{"compound": "Ca₄NbO₉Ta", "space_group": "No. 158", "method": "WC", "calculated smallest direct gap [eV]": 4.041}
{"compound": "H₆MgSr₂", "space_group": "No. 164", "system": "uniaxial strain ε = -1% along [112̄0]", "method": "HSE", "calculated smallest direct gap [eV]": 4.161, "energy relative to the unstrained cell [meV/atom]": 0.391, "uniaxial stress, positive in tension [GPa]": -0.933}
{"compound": "O₁₂Tl₆W", "space_group": "No. 148", "method": "r²SCAN", "calculated smallest direct gap [eV]": 0.534}
{"compound": "Ag3AsO4", "space_group": "R3c", "system": "-1% uniaxial strain along [11-20]", "method": "HSE", "calculated smallest direct gap [eV]": 1.411, "experimental value": "Ag3AsO4 (P-43n): optical gap 1.55 eV (from a Tauc plot for direct transitions, at an unstated temperature, by diffuse reflectance, on a powder)"}
{"compound": "Ge₆SSeTe₄", "space_group": "No. 164", "method": "LC-ωPBE", "calculated smallest direct gap [eV]": 3.845}
{"compound": "alpha-tetrathiafulvalene (C₆H₄S₄)", "method": "BEEF-vdW", "calculated smallest direct gap [eV]": 1.344}
{"compound": "O₃Sr₂Zn", "space_group": "No. 164", "system": "in the unit cell of Ca₂ZnO₃", "method": "sX-LDA", "calculated smallest direct gap [eV]": 4.682}
{"compound": "Rb3RhH6", "space_group": "Fm-3m", "system": "at 3 GPa", "method": "DSH", "calculated smallest direct gap [eV]": 6.281}
{"compound": "O₈Se₃Te", "space_group": "No. 5", "method": "HSE", "calculated smallest direct gap [eV]": 4.055}
{"compound": "Ge2H6Cl5SeTa", "space_group": "Cmc21", "method": "vdW-DF-cx", "calculated smallest direct gap [eV]": 2.473}
{"compound": "ordered HfSn₀.₅Ge₀.₅O₄", "space_group": "No. 119", "system": "[110], [001] shear strain component = +0.75%", "method": "r²SCAN", "calculated smallest direct gap [eV]": 3.902}
{"compound": "CdI3", "space_group": "C2", "system": "+2.4% biaxial strain in the (100) plane, other dimensions held", "method": "GGA-PBEsol", "calculated smallest direct gap [eV]": 2.020}
{"compound": "C₂H₆Mg", "space_group": "No. 14", "method": "HSE06+D3", "calculated smallest direct gap [eV]": 4.893}
{"compound": "Ag₂AsScSe₄", "space_group": "No. 74", "method": "HSE", "calculated smallest direct gap [eV]": 1.208}
{"compound": "sulphur dioxide", "space_group": "No. 225", "method": "r2SCAN+rVV10", "remark": "doubtful: the gap is so narrow that the bands may be crossed or inverted", "calculated smallest direct gap [eV]": 0.911}
{"compound": "Bi₂CaHfO₆", "space_group": "No. 187", "method": "B3PW91", "calculated smallest direct gap [eV]": 2.237, "median energy of the optical transitions [eV]": 7.708}
{"compound": "antimony triiodide", "space_group": "No. 12", "method": "rVV10", "calculated smallest direct gap [eV]": 1.741, "experimental value": "SbI3 (R-3): band gap 2.3 eV"}
{"compound": "C₇H₈S", "space_group": "No. 4", "system": "+1.2% biaxial strain parallel to (010)", "method": "HSE06+D3(BJ)", "calculated smallest direct gap [eV]": 4.683, "hole mass (harmonic mean over directions) [m_e]": 5.786}
{"compound": "AlO₆Y₃", "space_group": "No. 146", "system": "at 12 GPa", "method": "r²SCAN", "calculated smallest direct gap [eV]": 5.285}
{"compound": "Al₂As₃Ga", "space_group": "No. 156", "method": "TPSSh", "calculated smallest direct gap [eV]": 1.930}
{"compound": "C₁₀H₆Ga₂F₄N₄", "space_group": "No. 12", "system": "uniaxial strain ε = +3% along [001]", "method": "r2SCAN+rVV10", "calculated smallest direct gap [eV]": 4.199}
{"compound": "Na2Ga2SeTe3", "space_group": "Fmm2", "system": "on the lattice of In2Ga2SeTe3", "method": "HSE", "calculated smallest direct gap [eV]": 1.432}
{"compound": "Mg3CdSn2S6", "space_group": "P4mm", "method": "HSE", "calculated smallest direct gap [eV]": 1.435}
{"compound": "NbF5", "space_group": "P4/n", "system": "at 4.5 GPa", "method": "rev-vdW-DF2", "calculated smallest direct gap [eV]": 4.783}
{"compound": "ZrTi3Pt4In2Sb2", "space_group": "C2", "system": "on the lattice of ZrTi3Ni4In2Sb2", "method": "HSE", "calculated smallest direct gap [eV]": 1.497, "hole mass (harmonic mean over directions) [m_e]": 0.732}
{"compound": "AgCl₆Cs₂Ir", "space_group": "No. 225", "method": "r2SCAN0", "calculated smallest direct gap [eV]": 3.261}
{"compound": "ordered Cd₀.₈Hg₀.₂S₀.₆Te₀.₄", "space_group": "No. 8", "method": "GGA-PBEsol", "remark": "doubtful: the gap is so narrow that the bands may be crossed or inverted", "calculated smallest direct gap [eV]": 0.108}
{"compound": "Mg₂O₄SnZn", "space_group": "No. 10", "system": "at 16 GPa", "method": "M06-SX", "calculated smallest direct gap [eV]": 1.809}
{"compound": "Al6N5As", "space_group": "R3", "system": "-1% biaxial strain in the (0001) plane", "method": "AM05", "calculated smallest direct gap [eV]": 2.303}
{"compound": "MoO₈WZr", "space_group": "No. 8", "method": "HSE12s", "calculated smallest direct gap [eV]": 4.473}
{"compound": "Hf₂S₂Se₈Sn₃", "space_group": "No. 156", "system": "+4.5% biaxial strain parallel to (0001)", "method": "HSE06+D3", "calculated smallest direct gap [eV]": 1.515, "energy relative to the unstrained cell [meV/atom]": 41.53, "mean in-plane stress, positive in tension [GPa]": 5.349}
{"compound": "InAl4Sb5", "space_group": "Imm2", "method": "HSE", "calculated smallest direct gap [eV]": 1.712}